DFT results

VMnAsSb [No. 156] was studied in SevenNet-l3i5 (machine-learned potential), where its elastic modulus C44 equals 54.77 GPa, its polycrystalline Poisson's ratio ν (Hill average) equals 0.341, its polycrystalline longitudinal sound velocity equals 4.308 km/s, its vt (polycrystal) equals 2.114 km/s and its elastic-constant Debye temperature TD equals 266.7 K. Within CHGNet 0.3.0 (machine-learned potential), WTi3Pb3O12 [No. 146] is found to have an elastic modulus C44 of 10.92 GPa, a polycrystalline Poisson's ratio ν (Hill average) of 0.409, a polycrystalline longitudinal sound velocity of 2.909 km/s, a vt (polycrystal) of 1.141 km/s and an elastic-constant Debye temperature TD of 145.9 K. L12 Pt3Sc was studied in PBE, where its elastic modulus C44 equals 114.5 GPa, its polycrystalline Poisson's ratio ν (Hill average) equals 0.297, its polycrystalline longitudinal sound velocity equals 4.445 km/s, its vt (polycrystal) equals 2.387 km/s and its elastic-constant Debye temperature TD equals 314.6 K. Within MACE-MPA-0+D3(BJ) (machine-learned potential), LiNaIn2Se4 [I-4] is found to have an elastic modulus C44 of 16.53 GPa, a polycrystalline Poisson's ratio ν (Hill average) of 0.368, a polycrystalline longitudinal sound velocity of 3.344 km/s, a vt (polycrystal) of 1.529 km/s and an elastic-constant Debye temperature TD of 169.4 K. W was studied in r2SCAN, where its elastic modulus C44 equals 150.5 GPa, its polycrystalline Poisson's ratio ν (Hill average) equals 0.282, its polycrystalline longitudinal sound velocity equals 5.239 km/s, its vt (polycrystal) equals 2.886 km/s and its elastic-constant Debye temperature TD equals 380.3 K. As measured, W (Im-3m) has a C44 of 160.7 GPa (single crystal, 298 K), a Poisson's ratio of 0.27 (polycrystal, 298 K, typical value, isotropic), a longitudinal speed of sound of 5.22 km/s (polycrystal, 295 K), a transverse speed of sound of 2870 m/s (bcc) and a Debye temperature of 400 K (calorimetric, low-temperature limit). In2BSb3 [I-4m2] was studied in PET-OMat-S (machine-learned potential), where its elastic modulus C44 equals 31.05 GPa. Within MACE-MPA-0 (machine-learned potential), Hf3La4O12 [No. 148] is found to have an elastic modulus C44 of 74.62 GPa, a polycrystalline Poisson's ratio ν (Hill average) of 0.287, a polycrystalline longitudinal sound velocity of 5.467 km/s, a vt (polycrystal) of 2.987 km/s and an elastic-constant Debye temperature TD of 413.7 K. Within MACE-MPA-0+D3(BJ) (machine-learned potential), GaIn3Se3S [No. 156] is found to have an elastic modulus C44 of 11.70 GPa and a polycrystalline Poisson's ratio ν (Hill average) of 0.272. Pb3PtS8 [R-3m] was studied in PET-MAD-S 1.6 (machine-learned potential), where its elastic modulus C44 equals 21.21 GPa, its polycrystalline Poisson's ratio ν (Hill average) equals 0.263, its polycrystalline longitudinal sound velocity equals 3.362 km/s, its vt (polycrystal) equals 1.906 km/s and its elastic-constant Debye temperature TD equals 215.1 K. Within SevenNet-l3i5 (machine-learned potential), SnZrBa2O6 [No. 123] is found to have an elastic modulus C44 of 84.89 GPa, a polycrystalline Poisson's ratio ν (Hill average) of 0.249, a polycrystalline longitudinal sound velocity of 6.432 km/s, a vt (polycrystal) of 3.719 km/s and an elastic-constant Debye temperature TD of 498.1 K. Within MACE-MPA-0 (machine-learned potential), Li2BiAsO6 [P4/m] is found to have an elastic modulus C44 of 39.91 GPa, a polycrystalline Poisson's ratio ν (Hill average) of 0.316, a polycrystalline longitudinal sound velocity of 5.715 km/s, a vt (polycrystal) of 2.967 km/s and an elastic-constant Debye temperature TD of 435.8 K. Mg3SeTe2 [No. 156] was studied in PET-OMAD-S+D3(BJ) (machine-learned potential), where its elastic modulus C44 equals 8.18 GPa, its polycrystalline Poisson's ratio ν (Hill average) equals 0.392, its polycrystalline longitudinal sound velocity equals 3.729 km/s, its vt (polycrystal) equals 1.574 km/s and its elastic-constant Debye temperature TD equals 171.2 K. Zn12MoW [No. 166] was studied in MACE-MPA-0 (machine-learned potential), where its elastic modulus C44 equals 55.51 GPa, its polycrystalline Poisson's ratio ν (Hill average) equals 0.294, its polycrystalline longitudinal sound velocity equals 5.243 km/s, its vt (polycrystal) equals 2.834 km/s and its elastic-constant Debye temperature TD equals 371.9 K. purple gold (Al2Au) was studied in WC, where its elastic modulus C44 equals 49.37 GPa, its polycrystalline Poisson's ratio ν (Hill average) equals 0.336, its polycrystalline longitudinal sound velocity equals 4.638 km/s, its vt (polycrystal) equals 2.303 km/s and its elastic-constant Debye temperature TD equals 291.7 K. In experiments on it, the Debye temperature is 192 K (from 197Au recoil-free fraction, Mössbauer recoil-free fraction). Within PET-OMAD-S (machine-learned potential), Mg2HgSeTe2 [No. 119] is found to have an elastic modulus C44 of 16.84 GPa, a polycrystalline Poisson's ratio ν (Hill average) of 0.373, a polycrystalline longitudinal sound velocity of 3.225 km/s, a vt (polycrystal) of 1.449 km/s and an elastic-constant Debye temperature TD of 154.5 K. Within GFN1-xTB (tight binding), B4N3P [P-6m2] (remark: doubtful: it relaxed to a cell whose proportions differ from the given one's by over 8%) is found to have an elastic modulus C44 of 2.76 GPa and a polycrystalline Poisson's ratio ν (Hill average) of 0.347. Within EAM (force field), NiCoFe2 [No. 156] is found to have an elastic modulus C44 of 39.09 GPa, a polycrystalline Poisson's ratio ν (Hill average) of 0.362, a polycrystalline longitudinal sound velocity of 4.806 km/s, a vt (polycrystal) of 2.233 km/s and an elastic-constant Debye temperature TD of 333.2 K. Within MACE-MPA-0 (machine-learned potential), NiCoPd [I4mm] is found to have an elastic modulus C44 of 119.1 GPa, a polycrystalline Poisson's ratio ν (Hill average) of 0.296, a polycrystalline longitudinal sound velocity of 5.543 km/s, a vt (polycrystal) of 2.983 km/s and an elastic-constant Debye temperature TD of 426.3 K. Al10TaW [No. 149] was studied in PET-OMat-S (machine-learned potential), where its elastic modulus C44 equals 104.0 GPa. Na2TaNbO6 [R3] was studied in SevenNet-0 (machine-learned potential), where its elastic modulus C44 equals 40.45 GPa, its polycrystalline Poisson's ratio ν (Hill average) equals 0.299, its polycrystalline longitudinal sound velocity equals 5.677 km/s, its vt (polycrystal) equals 3.038 km/s and its elastic-constant Debye temperature TD equals 436.5 K. NiPtCo6Fe6 [No. 99] was studied in EAM (force field), where its elastic modulus C44 equals 124.5 GPa, its polycrystalline Poisson's ratio ν (Hill average) equals 0.340, its polycrystalline longitudinal sound velocity equals 5.349 km/s, its vt (polycrystal) equals 2.632 km/s and its elastic-constant Debye temperature TD equals 390.4 K. Within PET-OMat-S (machine-learned potential), Pt6GeSi2 [No. 174] is found to have an elastic modulus C44 of 62.99 GPa, a polycrystalline Poisson's ratio ν (Hill average) of 0.407, a polycrystalline longitudinal sound velocity of 3.932 km/s, a vt (polycrystal) of 1.560 km/s and an elastic-constant Debye temperature TD of 212.6 K. Within SevenNet-0 (machine-learned potential), Cu3NaO2 [No. 166] is found to have an elastic modulus C44 of 4.31 GPa, a polycrystalline Poisson's ratio ν (Hill average) of 0.475, a polycrystalline longitudinal sound velocity of 3.991 km/s, a vt (polycrystal) of 0.869 km/s and an elastic-constant Debye temperature TD of 120.7 K. Sb2Te3 [No. 166] was studied in PBE+D3(BJ), where its elastic modulus C44 equals 36.77 GPa.